Computed values

Measurements on PtSi (Pnma) find a volume of 14.79 Å³/atom (diffraction). SevenNet-0 (machine-learned potential) gives MnP-type PtSi an average volume per atom of 15.4 Å³/atom.

PBE gives CaZrTe3 (space group Pnma) an average volume per atom of 31.4 Å³/atom.

r2SCAN+D4 predicts that Ag4Bi4Se7S (space group R3m, no. 160) has a calculated electronic band gap of 0.55 eV.

HSE06+D3(BJ) predicts that Al4Te2SeS (space group P3m1, no. 156) has a calculated largest eigenvalue gap in the neighborhood of the Fermi level of 1.539 eV and a calculated occupied-unoccupied gap of 1.539 eV.

MACE-MPA-0 (machine-learned potential) predicts that RhIrO4 (space group Cmmm) has a modulus of rigidity (Hill average) of 73.36 GPa, a VRH-averaged elastic modulus E of 198.0 GPa, a Poisson's ratio (Voigt–Reuss–Hill average) of 0.349, a polycrystalline P-wave velocity of 5.931 km s⁻¹, a polycrystalline transverse sound velocity of 2.854 km s⁻¹ and a Debye characteristic temperature from elastic data of 429.1 K.

PBEsol predicts that the (010) facet of orthorhombic PdGe (3.6-Å-thick slab) has a mean distance to the closest neighbouring atom of 2.503 Å, a film thickness measured between the outermost atomic centers of 2.704 Å and a separation of the closest pair of atoms of 2.503 Å.

PET-OMat-S (machine-learned potential) predicts that SrAgCoAs2 (space group P4/nmm) has a single-crystal elastic constant C44 of 43.50 GPa.

LAK predicts that WIr3O8 (space group Immm, no. 71) has a N(E) within ~0.4 eV of E_F of 0.398 states/eV per atom.

PBEsol predicts that the neutral point defect V_Al in GaAlP2 (space group R3m, no. 160) (28-atom supercell, referenced to the pure elements) has an E_f of 3.02 eV.

PBE gives the (11-20) surface of AgAl (space group R-3m) (5.8 Å film) a WF of 3.95 eV.

PBE0@PBE predicts that the (0001) facet of α-quartz BeF2 (space group P3_121, no. 152) (8.7-Å-thick slab) has an electron affinity (EA) of 1.72 eV.

In the lab, Ga2S3 (Cc) shows a band gap of 2.8 eV. HSE06@PBE predicts that Ga2S3 (space group R-3) has a calculated minimum vertical band gap of 1.561 eV.